Simulation summary

With r2SCAN meta-GGA, we obtain for monoclinic InAlGa4PAs5 (Cm) a V/N of 23 Å³ per atom.
With MACE-MPA-0 (machine-learned potential), we obtain for CoPd2 (I4/mmm) a V/N of 14 Å³ per atom.
Calculations on layered LiRhO2 with DFT (PBEsol) yield a V/N of 9 Å³ per atom.
With DFT (PBEsol), we obtain for beta-W-type Nb3In a V/N of 18 Å³ per atom. As measured, it has a volume of 18.64 Å³/atom (diffraction).
With r2SCAN meta-GGA, we obtain for MgZn4O5 (Immm) a V/N of 10 Å³ per atom.
Calculations on rhombohedral Ca6SiGeN6 (R3) with vdW-DF3-opt2 yield a V/N of 16 Å³ per atom.
Calculations on orthorhombic Au2Al (Pnma) with DFT (PBEsol) yield a V/N of 16 Å³ per atom.
Calculations on monoclinic Li3PTe2Se2 (Pc) with DFT (PBEsol) yield a V/N of 26 Å³ per atom.